Calculated properties

## ZrN (No. 187)
PBEsol results
density of states at the Fermi level: 0.908 states/eV per atom
mean Fermi velocity: 2.841 10⁵ m/s

## SnCdTe2 (P4/nmm), at 4 GPa
rev-vdW-DF2 results
density of states at the Fermi level: 0.271 states/eV per atom

## MnFeBr₄, two-dimensional (2D) nanosheet, uniaxial ΔL/L0 = +1% along the in-plane direction orthogonal to a shortest lattice vector
PBEsol results
density of states at the Fermi level: 0.876 states/eV per atom
spin polarisation near the Fermi level: -100 %
largest spin moment on one atom: 4.345 μB
energy relative to the unstrained cell: 0.400 meV/atom
uniaxial stress, positive in tension: 0.322 N/m

## MoC₂ (No. 139)
PBE results
density of states at the Fermi level: 0.590 states/eV per atom
mean Fermi velocity: 5.385 10⁵ m/s

## Ga2TeS (R-3m)
r2SCAN+rVV10 results
density of states at the Fermi level: 0.415 states/eV per atom
mean Fermi velocity: 9.647 10⁵ m/s

## Sr2ZrNbO6 (P4/mmm)
LDA results
density of states at the Fermi level: 0.204 states/eV per atom

## Mn₂FePd (No. 123), lattice fixed to that of Mn₂FeNi
PBEsol results
density of states at the Fermi level: 1.031 states/eV per atom
mean Fermi velocity: 2.647 10⁵ m/s
spin polarisation near the Fermi level: 22.55 %
largest spin moment on one atom: 2.632 μB

## RuAg₂ (No. 225)
LAK results
density of states at the Fermi level: 0.506 states/eV per atom
spin polarisation near the Fermi level: -27.52 %
largest spin moment on one atom: 2.007 μB

## FeCoPtNi (No. 47)
PBEsol results
density of states at the Fermi level: 0.702 states/eV per atom
mean Fermi velocity: 3.774 10⁵ m/s
spin polarisation near the Fermi level: -28.73 %
largest spin moment on one atom: 2.806 μB

## Cu3CoNi2P3 (Amm2), -1.5% biaxial strain in the (010) plane, other dimensions held
PBE results
density of states at the Fermi level: 0.509 states/eV per atom
energy relative to the unstrained cell: 7.385 meV/atom

## ZrCl (No. 186)
PBE+D3(BJ) results
density of states at the Fermi level: 1.315 states/eV per atom
mean Fermi velocity: 2.603 10⁵ m/s
energy relative to the R-3m structure: 449.3 meV/atom

## TaGeSi (I4mm), +2% uniaxial strain along [110]
PBEsol results
density of states at the Fermi level: 0.281 states/eV per atom
mean Fermi velocity: 7.725 10⁵ m/s
energy relative to the unstrained cell: 7.002 meV/atom
uniaxial stress, positive in tension: 7.184 GPa

## FePdAgIn (No. 216), under 2 GPa pressure
AM05 results
density of states at the Fermi level: 0.783 states/eV per atom
mean Fermi velocity: 3.670 10⁵ m/s
spin polarisation near the Fermi level: -59.62 %
largest spin moment on one atom: 3.092 μB

## GeBiGaSe4 (I-4m2)
PBEsol results
density of states at the Fermi level: 0.296 states/eV per atom

## RuBN2 (P-6m2), on the lattice of FeBN2
PBE results
density of states at the Fermi level: 0.201 states/eV per atom
mean Fermi velocity: 6.846 10⁵ m/s

## TiSi2 (Immm)
LDA results
density of states at the Fermi level: 0.445 states/eV per atom
mean Fermi velocity: 6.216 10⁵ m/s

## MoPb₂ (No. 139)
PBEsol results
density of states at the Fermi level: 0.636 states/eV per atom
mean Fermi velocity: 4.080 10⁵ m/s

## Pb₂TaSnO₆ (No. 225)
PBEsol results
density of states at the Fermi level: 0.317 states/eV per atom

## PdPtGeSi (No. 6), under 5 GPa pressure
r2SCAN+rVV10+SOC results
density of states at the Fermi level: 0.243 states/eV per atom

## TaSnS₄ (No. 10), lattice fixed to that of TaSnSe₄
PBE+D3(BJ) results
density of states at the Fermi level: 0.486 states/eV per atom

## TiNb (No. 221)
r²SCAN results
density of states at the Fermi level: 2.046 states/eV per atom
energy relative to the Pmmn structure: 4.62 meV/atom

## TaHfSi2 (R-3m)
PBEsol results
density of states at the Fermi level: 0.600 states/eV per atom
mean Fermi velocity: 5.443 10⁵ m/s

## Pb₂BiNbO₆ (No. 123)
PBEsol results
density of states at the Fermi level: 0.210 states/eV per atom

## L12 Ni3Fe (Pm-3m), -4.5% biaxial strain in the (001) plane
PBE results
density of states at the Fermi level: 0.797 states/eV per atom
mean Fermi velocity: 3.082 10⁵ m/s
spin polarisation near the Fermi level: -61.06 %
largest spin moment on one atom: 2.849 μB
energy relative to the unstrained cell: 45.72 meV/atom
mean in-plane stress, positive in tension: -15.93 GPa
experimental value: unstrained Ni3Fe (Pm-3m): ordered moment 2.75 μB (for Fe, neutron diffraction)